Calculated properties

| Compound | Symmetry | Case | experiment | Functional | Remark | Result |
|---|---|---|---|---|---|---|
| InAl2GaO6 | R3 | - | - | GGA-PBE | doubtful: it includes the strain energy of another functional's geometry | InGa3O6–InAl3O6 mixing energy (R3 endmembers as reference) -0.602 meV per atom |
| H5As3O10 | P-1 | V_H⁰ (site 1 of 3), 36-atom supercell | - | rev-vdW-DF2 | - | net spin magnetic moment per cell 1 Bohr magnetons; maximum site-projected spin moment 0.501 Bohr magnetons |
| Ti2ZrCN2 | P3m1 | - | - | r²SCAN | - | density of states within about 0.4 eV of the Fermi energy 0.353 states/eV per atom |
| CdZnSe2 (11-20) surface | P3m1 | film 8.4 angstroms in thickness | bulk CdZnSe2 (alloy, F-43m): band gap 2.1 eV (experimental value quoted from Adachi's 2009 compilation) | GGA-PBE | - | calculated band gap 1.71 eV |